Simulation summary

- chalcopyrite MgSiP$_2$: r2SCAN atomic volume 20.8 Å^3/atom [expt.: volume 20.65 Å³/atom (diffraction)]
- RhTeBr (space group C2/m, no. 12): rVV10 atomic volume 25.7 Å^3/atom
- Mo$_{10}$CuRhAl$_4$ (space group I$\bar{4}$2m, no. 121): r2SCAN atomic volume 15.0 Å^3/atom
- NaOsO$_3$ (space group Pnma, no. 62): r2SCAN atomic volume 10.7 Å^3/atom